Relaxed structures from a DFT study of interstitial N in Sb2S3 (Pnma)

They can include metastable forms and reference structures, such as a clean host or a free molecule. Learned potentials proposed many of the starting structures, and made any amorphous part.

A periodic cell (NS36Sb24, atomic moments summing to 0.7 μB), relaxed in r2SCAN+rVV10 with forces of up to 0.47 eV/Å left:
61
Lattice="0 0 -11.2231 0 -11.4668 0 -11.522 0 0" pbc="T T T"
S -4.433 -4.304 -11.132
Sb -5.811 -7.009 -10.459
Sb -9.622 -6.946 -10.491
Sb -1.971 -6.904 -10.501
S -1.951 -1.536 -10.231
S -9.638 -1.43 -10.221
S -5.79 -1.394 -10.165
S -5.768 -9.264 -9.455
S -1.889 -9.251 -9.484
S -9.596 -9.195 -9.485
Sb -7.712 -2.507 -8.937
Sb -0.02 -2.544 -8.921
S -3.824 -6.291 -8.752
Sb -3.888 -2.468 -8.805
S -7.675 -6.253 -8.733
S -11.494 -6.229 -8.737
S -7.709 -0.502 -7.418
S -0.012 -0.521 -7.426
S -3.835 -0.44 -7.379
Sb -7.638 -8.271 -7.189
Sb -3.787 -8.305 -7.207
Sb -11.485 -8.245 -7.229
S -9.589 -3.432 -6.651
S -5.754 -3.399 -6.678
S -1.92 -3.405 -6.656
S -5.697 -7.174 -5.955
S -1.887 -7.178 -5.956
S -9.555 -7.169 -5.935
Sb -9.63 -1.148 -5.678
Sb -5.768 -1.137 -5.653
Sb -1.915 -1.156 -5.602
Sb -0.008 -4.556 -4.915
Sb -7.708 -4.54 -4.931
Sb -3.847 -4.521 -4.903
S -7.676 -10.035 -4.6
S -3.848 -10.037 -4.575
S -0.012 -10.04 -4.578
S -7.686 -2.268 -3.948
S -0.019 -2.286 -3.929
S -3.838 -2.248 -3.936
Sb -9.614 -8.964 -3.285
Sb -5.775 -8.95 -3.313
Sb -1.92 -8.957 -3.284
S -1.893 -5.263 -3.185
S -9.581 -5.162 -3.181
S -5.721 -5.133 -3.126
S -9.577 -10.999 -1.807
S -5.746 -10.966 -1.79
S -1.913 -10.979 -1.776
Sb -5.851 -3.057 -1.712
Sb -9.568 -3.132 -1.637
Sb -1.81 -3.389 -1.484
S -11.477 -8.074 -1.063
S -7.673 -8.073 -1.039
S -3.823 -8.047 -1.014
S -11.339 -4.349 -0.354
S -7.67 -4.222 -0.409
N -2.893 -4.663 -0.218
Sb -7.666 -10.344 -0.059
Sb -11.513 -10.306 -0.009
Sb -3.791 -10.308 0

A periodic cell (NS36Sb24, charge +1), relaxed in r2SCAN+rVV10 with forces of up to 0.34 eV/Å left:
61
Lattice="0 0 -11.2231 0 -11.4668 0 -11.522 0 0" pbc="T T T"
Sb -11.503 -10.331 -11.219
Sb -7.668 -10.327 -11.207
Sb -3.815 -10.287 -11.164
Sb -5.811 -6.917 -10.539
Sb -1.821 -6.921 -10.534
Sb -9.575 -6.886 -10.362
S -5.682 -1.523 -10.188
S -1.939 -1.541 -10.215
S -9.581 -1.439 -10.179
N -3.837 -4.381 -10.002
S -9.576 -9.185 -9.467
S -5.7 -9.132 -9.481
S -1.925 -9.131 -9.481
S -3.818 -5.863 -9.072
Sb -7.648 -2.557 -8.936
Sb -11.505 -2.547 -8.927
Sb -3.804 -2.558 -8.781
S -11.499 -6.255 -8.699
S -7.643 -6.26 -8.706
S -11.508 -0.523 -7.401
S -7.644 -0.53 -7.402
Sb -11.491 -8.296 -7.151
Sb -7.603 -8.304 -7.165
S -3.797 -0.297 -7.245
Sb -3.783 -8.674 -6.672
S -9.576 -3.445 -6.609
S -5.744 -3.417 -6.603
S -1.857 -3.422 -6.585
S -5.656 -7.161 -5.967
S -9.541 -7.19 -5.943
S -1.906 -7.168 -5.934
Sb -9.574 -1.167 -5.669
Sb -5.724 -1.137 -5.625
Sb -1.919 -1.13 -5.623
Sb -11.472 -4.552 -4.861
Sb -7.658 -4.562 -4.872
Sb -3.799 -4.516 -4.877
S -11.516 -10.006 -4.55
S -7.659 -10.015 -4.546
S -3.832 -9.96 -4.446
S -3.812 -2.26 -3.868
S -11.464 -2.318 -3.808
S -7.661 -2.311 -3.848
Sb -9.587 -8.952 -3.298
Sb -5.848 -8.863 -3.134
Sb -1.794 -8.854 -3.123
S -9.543 -5.236 -3.116
S -5.721 -5.187 -3.12
S -1.888 -5.195 -3.117
S -9.577 -10.975 -1.751
S -5.73 -10.942 -1.756
S -1.9 -10.948 -1.761
Sb -9.542 -3.2 -1.63
Sb -5.816 -3.161 -1.623
Sb -1.764 -3.159 -1.629
S -11.48 -8.078 -1.046
S -7.686 -8.075 -1.027
S -3.809 -8.063 -1.031
S -3.803 -4.522 -0.466
S -11.448 -4.293 -0.346
S -7.628 -4.307 -0.32

A periodic cell (NS36Sb24, charge +5), relaxed in r2SCAN+rVV10 with forces of up to 0.32 eV/Å left:
61
Lattice="0 0 -11.2231 0 -11.4668 0 -11.522 0 0" pbc="T T T"
Sb -3.788 -10.364 -11.161
Sb -11.437 -10.295 -11.179
Sb -7.668 -10.305 -11.182
Sb -1.807 -7.065 -10.534
Sb -5.784 -7.045 -10.546
Sb -9.561 -6.792 -10.345
S -9.602 -1.45 -10.275
S -5.657 -1.589 -10.114
S -2.011 -1.608 -10.125
N -3.816 -4.462 -9.663
S -9.551 -9.126 -9.493
S -5.673 -9.201 -9.422
S -1.903 -9.221 -9.412
Sb -7.644 -2.644 -9.003
Sb -0.027 -2.647 -8.992
S -11.468 -6.219 -8.722
S -7.636 -6.242 -8.734
S -3.838 -5.75 -8.666
Sb -3.832 -2.418 -8.62
S -11.44 -0.559 -7.468
S -7.74 -0.556 -7.474
S -3.835 -0.322 -7.359
Sb -11.477 -8.264 -7.209
Sb -7.578 -8.293 -7.22
S -5.614 -3.356 -6.883
S -2.052 -3.343 -6.903
Sb -3.75 -8.658 -6.67
S -9.592 -3.496 -6.433
S -5.599 -7.141 -6.051
S -1.914 -7.131 -5.996
S -9.513 -7.182 -5.934
Sb -9.59 -1.068 -5.829
Sb -5.758 -1.15 -5.687
Sb -1.932 -1.144 -5.695
Sb -7.791 -4.668 -4.804
Sb -3.82 -4.632 -4.805
Sb -11.413 -4.682 -4.748
S -11.496 -9.991 -4.584
S -7.643 -10.002 -4.571
S -3.806 -10.056 -4.493
S -3.831 -2.266 -4.003
S -7.499 -2.374 -3.802
S -0.152 -2.369 -3.807
Sb -9.57 -8.86 -3.452
Sb -5.793 -8.951 -3.162
Sb -1.815 -8.946 -3.163
S -9.578 -5.175 -3.087
S -5.636 -5.258 -3.041
S -1.99 -5.247 -3.015
Sb -5.884 -3.066 -1.9
Sb -1.736 -3.038 -1.885
S -5.727 -10.985 -1.739
S -1.854 -10.983 -1.738
S -9.553 -10.796 -1.731
Sb -9.558 -2.912 -1.395
S -3.786 -8.1 -0.969
S -7.555 -7.988 -0.955
S -0.046 -7.978 -0.96
S -11.475 -4.167 -0.438
S -7.655 -4.186 -0.426
S -3.792 -4.628 -0.052

A periodic cell (NS72Sb48, charge +5), relaxed in r2SCAN+rVV10:
121
Lattice="0 11.4668 -11.2231 0 -11.4668 -11.2231 -11.522 0 -11.2231" pbc="T T T"
S -11.479 -0.539 -29.839
Sb -9.603 -1.137 -28.105
Sb -11.476 -4.627 -27.204
S -7.696 1.493 -27.087
S -7.7 -2.327 -26.291
Sb -9.635 2.607 -25.88
S -9.666 -5.221 -25.548
S -9.67 6.257 -25.41
S -9.526 0.574 -24.231
S -5.854 0.579 -24.235
Sb -9.625 -3.173 -24.126
Sb -5.807 -3.154 -24.124
S -7.689 3.724 -23.749
S -7.711 -4.131 -22.805
Sb -7.688 1.523 -22.777
S -7.712 7.236 -22.767
S -11.482 -4.208 -22.716
Sb -11.498 -10.279 -22.451
Sb -3.798 1.182 -22.492
N -7.683 -0.552 -21.768
Sb -9.627 -6.856 -21.693
Sb -9.601 4.608 -21.723
Sb -5.752 4.604 -21.723
S -6.238 -1.186 -21.424
S -9.592 10.056 -21.431
S -1.883 -1.532 -21.295
S -9.117 -1.076 -21.249
S -9.434 2.22 -20.939
S -5.934 2.216 -20.94
S -9.616 -9.112 -20.684
S -1.967 2.278 -20.726
Sb -7.703 8.923 -20.177
Sb -11.442 8.869 -20.148
S -11.441 5.134 -19.97
S -3.929 5.137 -19.971
S -7.688 5.213 -19.969
S -7.688 -6.192 -19.917
S -3.807 -6.228 -19.942
Sb -3.634 -2.641 -19.775
Sb -7.688 -2.906 -19.45
S -11.433 -0.479 -18.639
S -3.958 -0.486 -18.613
S -7.714 10.945 -18.632
S -7.673 -0.613 -18.478
Sb -0.032 3.208 -18.466
Sb -7.688 -8.251 -18.427
Sb -11.488 3.158 -18.358
Sb -7.683 3.24 -18.355
Sb -3.881 3.163 -18.356
S -1.999 -3.389 -18.012
S -9.595 -3.452 -17.794
S -5.798 -3.462 -17.769
S -9.599 8.002 -17.793
S -5.804 8.015 -17.799
S -1.861 -7.208 -17.178
S -1.992 4.276 -17.174
S -9.648 -7.18 -17.147
S -5.735 -7.186 -17.144
S -9.594 4.332 -17.12
S -5.78 4.338 -17.121
Sb -1.86 -1.145 -16.859
Sb -5.804 10.338 -16.884
Sb -9.683 -1.153 -16.733
Sb -5.736 -1.164 -16.718
Sb -7.682 6.967 -16.246
Sb -3.903 6.861 -15.967
Sb -7.701 -4.63 -15.861
S -3.83 -10.085 -15.774
Sb -3.807 -4.693 -15.798
S -11.494 1.433 -15.806
S -3.882 1.442 -15.805
S -0.035 1.38 -15.779
S -7.683 1.457 -15.803
Sb -0.07 6.802 -15.815
S -0.113 -2.284 -15.186
S -3.77 9.213 -15.195
S -3.817 -2.325 -15.104
S -7.704 -2.314 -15.011
Sb -5.761 -8.852 -14.66
Sb -1.914 -8.96 -14.521
Sb -9.595 2.543 -14.513
Sb -1.947 2.514 -14.517
Sb -5.783 2.55 -14.509
S -5.721 6.257 -14.322
S -5.744 -5.219 -14.182
S -1.913 -5.232 -14.176
S -1.965 6.271 -14.188
S -1.883 -10.968 -12.992
S -9.591 0.541 -12.985
S -5.779 0.546 -12.986
S -1.963 0.506 -12.989
Sb -9.649 -3.068 -12.688
Sb -5.772 -3.071 -12.702
Sb -1.92 -3.131 -12.634
Sb -1.976 8.368 -12.604
S -3.838 -8.03 -12.266
S -0.024 3.436 -12.257
S -0.007 -8.01 -12.211
S -7.691 3.5 -12.221
S -3.846 3.462 -12.213
S -3.878 -4.267 -11.475
S -0.025 7.196 -11.475
S -3.932 7.286 -11.484
Sb -0.048 1.179 -11.266
Sb -7.686 1.238 -11.237
Sb -3.874 1.195 -11.226
Sb -1.941 -6.929 -10.523
Sb -1.901 4.543 -10.521
Sb -5.746 4.619 -10.463
S -5.825 -1.406 -10.217
S -2.003 -1.52 -10.076
S -1.889 2.287 -9.498
S -5.762 2.36 -9.462
Sb -3.964 -2.587 -8.941
S -0.057 -6.23 -8.726
Sb -0.261 -2.635 -8.572
S -3.944 -0.53 -7.403
Sb -3.822 3.204 -7.247
S -1.891 -3.381 -6.801
Sb -2.031 -1.127 -5.654
S -0.062 -2.291 -3.915

A periodic cell (NS72Sb48, charge -3), relaxed in r2SCAN+rVV10:
121
Lattice="0 11.4668 -11.2231 0 -11.4668 -11.2231 -11.522 0 -11.2231" pbc="T T T"
Sb -11.521 3.132 -29.652
Sb -9.426 -1.144 -28.103
Sb -11.437 -4.564 -27.243
S -7.724 1.455 -27.035
S -7.646 -2.285 -26.344
Sb -9.591 2.562 -25.812
S -9.626 6.251 -25.576
S -9.549 -5.19 -25.544
Sb -5.742 2.538 -25.549
S -9.616 0.544 -24.254
S -5.806 0.456 -24.207
Sb -5.691 -3.214 -24.09
Sb -9.407 -3.091 -24.034
S -11.43 -8.043 -23.495
S -7.715 3.438 -23.443
S -11.337 -4.219 -22.89
S -7.597 -4.32 -22.756
S -7.79 7.155 -22.753
Sb -7.726 1.083 -22.517
Sb -3.773 1.261 -22.3
Sb -5.848 4.501 -21.752
Sb -9.523 -6.964 -21.748
S -9.343 -1.362 -21.617
Sb -9.637 4.539 -21.622
S -1.933 -1.488 -21.389
S -5.685 -1.428 -21.397
S -9.699 10.043 -21.397
S -9.597 -9.175 -20.655
S -9.659 2.253 -20.693
S -5.782 2.291 -20.656
S -1.925 2.314 -20.692
Sb -7.679 -2.529 -20.311
Sb -7.706 8.935 -20.312
Sb -3.834 -2.553 -20.097
S -7.644 -6.285 -19.922
S -3.82 -6.284 -19.906
S -7.732 5.186 -19.925
S -4.001 5.223 -19.851
S -11.37 -6.244 -19.843
S -7.712 -0.529 -18.641
S -3.852 -0.521 -18.602
S -0.001 -0.52 -18.603
S -7.671 10.932 -18.637
Sb -7.651 -8.311 -18.364
Sb -3.85 3.137 -18.427
Sb -7.723 3.155 -18.375
S -9.648 -3.423 -17.826
S -5.742 -3.44 -17.77
S -1.93 -3.43 -17.817
S -9.642 8.024 -17.769
S -5.735 8.039 -17.828
S -9.586 -7.207 -17.156
S -5.79 4.261 -17.161
S -1.926 4.275 -17.203
S -5.746 -7.164 -17.127
S -1.928 -7.146 -17.101
S -9.629 4.303 -17.129
Sb -9.792 -1.113 -16.926
Sb -5.957 -1.141 -16.884
Sb -1.926 -1.149 -16.93
Sb -5.589 10.35 -16.93
Sb -3.801 6.981 -16.172
Sb -7.783 -4.533 -16.117
Sb -7.595 6.929 -16.125
Sb -3.946 -4.567 -16.007
S -7.655 1.462 -15.816
S -3.839 1.456 -15.808
S -0.015 1.456 -15.804
S -3.836 -9.957 -15.681
S -11.508 -2.279 -15.059
S -7.733 -2.276 -15.121
S -3.874 9.181 -15.056
S -3.81 -2.313 -14.964
S -0.047 -2.316 -14.963
Sb -5.786 2.561 -14.594
Sb -1.927 2.545 -14.505
Sb -1.931 -8.888 -14.387
S -5.756 6.245 -14.356
S -1.927 6.262 -14.356
S -5.838 -5.183 -14.313
S -1.933 -5.243 -14.266
Sb -9.642 2.55 -14.33
Sb -1.928 -3.05 -13.163
S -9.568 0.463 -12.99
S -5.764 0.546 -13.031
S -1.928 0.511 -13.025
S -1.929 -10.904 -12.893
Sb -9.697 -3.205 -12.868
Sb -5.973 -3.079 -12.791
Sb -1.932 8.249 -12.842
S -3.944 -8.047 -12.269
S -7.659 3.44 -12.217
S -3.826 3.421 -12.218
S -0.031 3.42 -12.221
S -4.045 -4.221 -11.662
S -3.829 7.149 -11.551
S -0.03 7.153 -11.55
Sb -7.654 1.084 -11.305
Sb -3.843 1.168 -11.214
Sb -0.011 1.161 -11.225
Sb -0.078 -10.198 -11.076
Sb -1.927 4.532 -10.478
S -6.037 -1.368 -10.389
Sb -5.735 4.542 -10.398
S -1.93 -1.349 -10.199
Sb -1.921 -6.181 -10.133
N -1.922 -4.242 -9.519
S -5.716 2.255 -9.467
S -1.928 2.256 -9.497
Sb -3.59 -3.063 -9.406
Sb -0.259 -3.052 -9.415
Sb -0.029 8.915 -8.882
S -0.032 5.178 -8.685
S -3.823 -0.482 -7.407
S -0.041 -0.48 -7.405
Sb -3.836 3.172 -7.104
Sb -0.019 3.169 -7.099
S -1.93 -3.345 -6.533
Sb -1.932 -0.958 -5.797
Sb -0.05 -4.48 -4.953
S -0.019 1.513 -4.459

A periodic cell (NS72Sb48, charge -1), relaxed in r2SCAN+rVV10:
121
Lattice="0 11.4668 -11.2231 0 -11.4668 -11.2231 -11.522 0 -11.2231" pbc="T T T"
S -11.513 -0.483 -29.803
Sb -11.519 3.221 -29.637
Sb -9.586 -1.152 -28.063
Sb -11.499 -4.537 -27.292
S -7.696 1.491 -27.007
S -11.516 -2.268 -26.309
S -7.663 -2.266 -26.303
Sb -9.604 2.596 -25.736
S -9.584 -5.183 -25.545
S -9.618 6.283 -25.515
S -5.767 0.538 -24.242
S -9.624 0.56 -24.242
Sb -9.604 -3.154 -23.988
Sb -5.774 -3.171 -24.005
S -11.517 -8.023 -23.475
S -7.7 3.464 -23.477
S -7.709 -4.278 -22.732
S -11.498 7.214 -22.699
S -7.648 7.191 -22.72
Sb -11.507 -10.287 -22.481
Sb -7.72 1.172 -22.476
Sb -3.854 1.178 -22.489
Sb -9.584 -6.908 -21.715
Sb -9.587 4.574 -21.705
Sb -5.772 4.56 -21.713
S -9.459 -1.299 -21.515
S -5.738 -1.388 -21.372
S -9.622 10.081 -21.37
S -1.917 -1.427 -21.347
S -9.598 -9.172 -20.726
S -9.597 2.306 -20.717
S -5.763 2.295 -20.723
S -1.92 2.296 -20.724
Sb -7.716 -2.455 -20.216
Sb -7.649 9.014 -20.2
Sb -3.854 -2.521 -20.082
Sb -11.503 8.952 -20.082
S -11.497 -6.265 -19.99
S -7.686 -6.239 -19.951
S -7.671 5.228 -19.95
S -3.86 5.206 -19.989
S -3.845 -6.249 -19.933
S -11.513 5.219 -19.935
S -7.707 -0.48 -18.59
S -3.842 -0.489 -18.581
S -7.654 10.996 -18.587
Sb -7.694 -8.249 -18.415
Sb -11.514 3.204 -18.41
Sb -7.665 3.218 -18.417
Sb -3.838 3.223 -18.419
S -9.674 -3.416 -17.791
S -5.774 -3.416 -17.824
S -1.921 -3.407 -17.83
S -5.704 8.048 -17.794
S -9.584 8.053 -17.817
S -5.769 -7.154 -17.16
S -1.919 -7.165 -17.159
S -9.608 -7.131 -17.164
S -9.591 4.315 -17.159
S -5.75 4.333 -17.164
S -1.919 4.327 -17.154
Sb -9.594 -1.142 -16.857
Sb -5.757 10.32 -16.857
Sb -5.773 -1.158 -16.844
Sb -1.918 -1.151 -16.826
Sb -3.883 -4.537 -16.078
Sb -7.639 6.929 -16.053
Sb -7.742 -4.548 -16.037
Sb -3.728 7.034 -15.988
S -3.858 -9.977 -15.79
S -11.508 1.492 -15.789
S -7.666 1.488 -15.783
S -3.835 1.481 -15.795
S 0 1.486 -15.79
S -7.702 -2.268 -15.084
S -3.845 -2.27 -15.09
S -11.48 -2.212 -14.908
S -3.879 9.257 -14.912
Sb -5.775 -8.887 -14.512
Sb -1.923 -8.898 -14.525
Sb -9.591 2.579 -14.514
Sb -5.753 2.59 -14.522
Sb -1.921 2.573 -14.531
S -5.782 -5.185 -14.319
S -1.923 -5.2 -14.343
S -5.732 6.287 -14.299
S -1.93 6.295 -14.197
S -1.919 -10.933 -13.017
S -9.597 0.54 -13.018
S -1.919 0.546 -13.011
S -5.743 0.56 -13.02
Sb -9.584 -3.178 -12.782
Sb -5.763 -3.157 -12.76
Sb -1.921 -3.187 -12.813
Sb -1.919 8.339 -12.684
S -3.844 -8.023 -12.253
S -7.659 3.463 -12.257
S -3.833 3.461 -12.225
S -0.004 3.458 -12.221
S -3.838 -4.303 -11.568
S -0.003 -4.303 -11.567
S -3.865 7.218 -11.471
Sb -7.652 1.177 -11.256
Sb -3.839 1.19 -11.252
Sb -0.004 1.185 -11.249
Sb -1.916 -6.919 -10.501
Sb -5.766 4.575 -10.477
Sb -1.917 4.576 -10.458
S -5.886 -1.303 -10.27
S -1.93 -1.497 -10.192
S -5.762 2.305 -9.495
S -1.92 2.308 -9.475
Sb -3.835 -2.588 -8.892
Sb -0.023 -2.586 -8.893
S -1.912 -3.809 -7.444
S -3.721 -0.647 -7.287
S -0.116 -0.643 -7.293
Sb -3.843 3.2 -7.185
N -1.895 -3.263 -5.84
Sb -1.91 -1.181 -5.375
Sb -0.143 -4.42 -4.794

A periodic cell (NS72Sb48, charge +1), relaxed in r2SCAN+rVV10:
121
Lattice="0 11.4668 -11.2231 0 -11.4668 -11.2231 -11.522 0 -11.2231" pbc="T T T"
Sb -11.52 3.37 -29.767
Sb -9.612 -1.204 -28.125
S -7.694 1.506 -26.916
S -7.687 -2.28 -26.308
Sb -9.624 2.744 -25.59
S -9.585 -5.216 -25.512
S -9.6 6.293 -25.531
S -9.636 0.613 -24.248
S -5.721 0.566 -24.162
Sb -9.61 -3.187 -24.012
Sb -5.775 -3.196 -23.992
S -11.521 3.487 -23.445
S -7.672 3.49 -23.387
S -7.687 -4.284 -22.718
S -7.68 7.187 -22.726
Sb -3.91 1.153 -22.469
Sb -7.708 1.245 -22.37
Sb -9.565 -6.862 -21.614
Sb -9.573 4.605 -21.597
Sb -5.75 4.593 -21.593
S -1.907 -1.49 -21.391
S -9.596 -1.389 -21.383
S -5.747 -1.42 -21.363
S -9.612 9.98 -21.39
S -9.598 2.312 -20.676
S -5.792 2.293 -20.658
S -9.699 -9.064 -20.452
S -1.818 2.402 -20.454
Sb -11.518 8.785 -20.207
Sb -7.687 -2.496 -20.102
Sb -3.842 -2.549 -20.11
Sb -7.671 8.922 -20.113
S -11.521 -6.05 -19.884
S -11.518 5.204 -19.859
S -7.641 -6.246 -19.842
S -3.837 -6.239 -19.846
S -7.681 5.23 -19.847
S -3.879 5.218 -19.84
S -0.001 -0.669 -18.69
S -11.52 -0.461 -18.57
S -7.67 -0.482 -18.577
S -3.809 -0.512 -18.591
S -7.713 10.955 -18.588
Sb -7.703 -8.288 -18.318
Sb -7.685 3.176 -18.344
Sb -3.816 3.173 -18.316
S -1.928 -3.503 -17.829
S -9.603 -3.396 -17.818
S -5.759 -3.414 -17.823
S -9.592 7.97 -17.828
S -5.765 8.056 -17.82
S -9.608 -7.161 -17.094
S -5.735 -7.185 -17.067
S -1.912 -7.187 -17.079
S -9.607 4.278 -17.08
S -5.782 4.279 -17.066
S -1.914 4.305 -17.094
Sb -1.915 -1.216 -16.895
Sb -5.747 -1.159 -16.819
Sb -9.59 -1.137 -16.826
Sb -5.776 10.308 -16.806
S -0.001 1.384 -16.749
Sb -3.843 -4.555 -16.066
Sb -7.684 -4.531 -16.053
Sb -7.68 6.916 -16.067
Sb -3.843 6.938 -16.05
Sb 0.001 -4.576 -16.027
S -3.823 -10.011 -15.73
S -11.519 1.463 -15.714
S -7.694 1.456 -15.73
S -3.826 1.502 -15.696
N -0.002 2.043 -15.293
S -11.52 -2.252 -15.065
S -7.669 -2.261 -15.071
S -3.833 -2.285 -15.084
S -3.852 9.208 -15.069
S -0.002 -2.325 -15.036
Sb -5.765 -8.865 -14.533
Sb -1.917 -8.892 -14.474
Sb -9.604 2.576 -14.475
Sb -5.755 2.603 -14.536
Sb -1.902 2.744 -14.371
S -5.776 -5.198 -14.297
S -1.939 -5.219 -14.288
S -5.747 6.267 -14.298
S -1.925 6.293 -14.309
S -1.89 0.613 -13.025
S -1.904 -10.921 -12.933
S -9.613 0.548 -12.934
S -5.797 0.568 -12.938
Sb -9.591 -3.16 -12.77
Sb -5.751 -3.197 -12.765
Sb -1.919 -3.189 -12.792
Sb -1.936 8.307 -12.771
S -3.848 3.495 -12.158
S -3.79 -7.996 -12.092
S 0 -7.99 -12.121
S -7.727 3.474 -12.091
S -0.001 7.174 -11.553
S -3.836 -4.283 -11.494
S 0 -4.264 -11.508
S -3.843 7.187 -11.504
Sb -0.002 1.18 -11.294
Sb -0.001 -10.275 -11.196
Sb -7.614 1.155 -11.248
Sb -3.814 1.246 -11.149
Sb -1.95 -6.863 -10.393
Sb -5.768 4.59 -10.375
Sb -1.951 4.604 -10.368
S -1.926 -1.387 -10.16
S -5.77 -1.414 -10.139
S -5.728 2.294 -9.431
S -1.922 2.313 -9.449
Sb -3.83 -2.49 -8.873
Sb 0 -2.46 -8.886
S -3.848 -0.478 -7.35
Sb -3.835 3.173 -7.117
Sb 0 3.179 -7.11
S -1.919 -3.396 -6.595
Sb -1.93 -1.136 -5.605
Sb -0.003 -4.51 -4.836

A periodic cell (NS72Sb48, charge +3), relaxed in r2SCAN+rVV10:
121
Lattice="0 11.4668 -11.2231 0 -11.4668 -11.2231 -11.522 0 -11.2231" pbc="T T T"
Sb -9.602 -1.157 -28.116
S -7.664 1.431 -27.022
S -7.617 -2.292 -26.428
Sb -9.582 2.545 -25.739
S -9.527 -5.203 -25.557
S -9.779 6.267 -25.54
S -9.564 0.522 -24.196
S -5.767 0.548 -24.197
Sb -5.756 -3.173 -24.004
Sb -9.507 -3.147 -24.008
S -7.722 3.475 -23.479
S -11.409 -4.265 -22.791
S -7.62 -4.303 -22.762
S -7.869 7.236 -22.845
Sb -11.503 1.149 -22.457
Sb -7.666 1.22 -22.472
Sb -3.871 1.243 -22.413
Sb -5.835 4.678 -21.802
Sb -9.625 4.591 -21.656
Sb -9.579 -6.873 -21.555
S -9.559 -1.45 -21.441
S -5.753 -1.415 -21.392
S -1.998 -1.423 -21.366
S -9.706 10.009 -21.433
S -9.585 -9.188 -20.698
S -9.643 2.313 -20.712
S -1.955 2.315 -20.676
S -5.712 2.487 -20.704
Sb -11.506 -2.587 -20.165
Sb -3.882 -2.578 -20.166
Sb -7.712 8.879 -20.182
Sb -7.671 -2.524 -20.147
S -3.934 5.735 -20.122
S -7.734 5.257 -19.97
S -11.484 -6.26 -19.919
S -7.662 -6.258 -19.884
S -3.854 -6.255 -19.929
S -11.443 -0.521 -18.652
S -7.776 10.937 -18.681
S -7.675 -0.515 -18.606
S -0.049 -0.53 -18.583
S -3.88 -0.597 -18.54
Sb -7.646 3.206 -18.471
Sb -0.025 3.175 -18.393
Sb -7.681 -8.299 -18.347
S -5.666 8.12 -18.117
Sb -3.838 2.769 -17.888
S -9.67 7.996 -17.801
S -9.541 -3.466 -17.746
S -5.82 -3.489 -17.729
S -1.94 -3.476 -17.749
S -5.685 4.313 -17.256
S -9.587 4.287 -17.164
S -1.987 4.291 -17.205
S -9.617 -7.189 -17.124
S -5.772 -7.156 -17.117
S -1.929 -7.155 -17.123
Sb -5.8 10.343 -16.953
Sb -9.657 -1.115 -16.947
Sb -5.742 -1.189 -16.823
Sb -1.911 -1.204 -16.774
Sb -7.708 -4.563 -16.095
Sb -0.052 -4.544 -16.103
Sb -7.778 6.872 -16.061
Sb -3.884 6.892 -16.044
Sb -3.863 -4.59 -15.948
S -3.848 -10.024 -15.779
S -7.719 1.492 -15.756
S -3.863 1.437 -15.716
S -0.001 1.469 -15.744
S -3.865 9.227 -15.216
S -3.871 -2.293 -15.009
S -0.006 -2.31 -15.028
S -7.688 -2.363 -14.9
Sb -9.648 2.557 -14.574
Sb -5.771 -8.923 -14.517
Sb -1.941 -8.927 -14.521
Sb -5.887 2.573 -14.32
Sb -1.836 2.561 -14.339
S -5.734 6.271 -14.339
S -2.01 6.268 -14.319
S -5.749 -5.256 -14.21
S -1.949 -5.195 -14.216
S -1.954 -10.924 -12.961
Sb -6.024 -3.106 -12.991
S -5.772 0.478 -12.99
S -1.95 0.482 -12.981
S -9.682 0.561 -12.983
Sb -9.8 -3.129 -12.755
Sb -1.781 -3.116 -12.802
Sb -2.003 8.297 -12.762
S -7.673 3.385 -12.276
S -0.038 3.386 -12.286
S -3.838 -7.973 -12.233
S -0.032 -7.998 -12.18
S -3.866 3.382 -12.214
S -3.881 7.172 -11.501
S -0.147 7.163 -11.507
S -3.716 -4.361 -11.415
Sb -0.048 -10.31 -11.221
Sb -7.753 1.148 -11.225
Sb -3.872 1.14 -11.172
Sb -1.824 -6.992 -10.582
Sb -5.759 4.523 -10.435
Sb -1.944 4.539 -10.417
S -5.746 -1.618 -10.199
S -1.922 -1.506 -10.128
N -3.407 -4.344 -9.748
S -5.78 2.254 -9.466
S -1.937 2.26 -9.467
Sb -0.064 8.926 -8.901
Sb -3.822 -2.417 -8.669
S -0.037 5.224 -8.696
S -3.879 -0.29 -7.418
Sb -0.009 3.197 -7.169
Sb -3.847 3.209 -7.142
S -2.066 -3.304 -6.898
Sb -1.97 -1.135 -5.64
Sb -0.006 -4.602 -4.788
S -0.04 1.425 -4.588
S -0.139 -2.275 -3.982
